Calculated properties

HSE06 predicts that B2 NiMn in Pm-3m has a net magnetic moment of 2.50 μB/atom.
MS-PBEl predicts that CaRhCoP2 in I-4m2 has a net magnetic moment of 0.21 μB/atom.
r2SCAN+SOC gives cubic TiFeCoSi in #216 a net magnetic moment of 0.25 μB/atom. When it is measured, the saturation moment per atom is 0.3108 μB (magnetometry).
HSE06 predicts that tetragonal TiNiPt₅ in #123 has a net magnetic moment of 0.40 μB/atom.
TM gives hexagonal FePb in #191 a net magnetic moment of 1.18 μB/atom.
PBEsol gives tetragonal TbMn₂Si₂ in #139 (remark: not the ground state) a net magnetic moment of 1.89 μB/atom. In the lab, it shows a saturation moment per atom of 1.12 μB (ThCr2Si2 type, powder, 4.2 K, at 20 kOe, Faraday method).
WC gives cubic MnFeNiGa in #216 (at 10 GPa) a net magnetic moment of 1.00 μB/atom. In the lab, MnFeNiGa (F-43m) at ambient pressure shows a saturation moment per atom of 0.8625 μB (5 K, SQUID magnetometry).
optB86b-vdW gives TiCu in Pmma a net magnetic moment of 0.13 μB/atom.
rVV10+SOC gives HfVSe3Te in P3m1 a net magnetic moment of 0.20 μB/atom.
mBJ predicts that trigonal SrMoF₆ in #149 (+1.6% biaxial strain in the (11-20) plane) has a net magnetic moment of 0.25 μB/atom.
r2SCAN+rVV10 predicts that CuAl2-type FeGe₂ (-0.8% uniaxial strain along [001]) has a net magnetic moment of 0.55 μB/atom.
LDA gives γ′-Ni₄N a net magnetic moment of 0.23 μB/atom.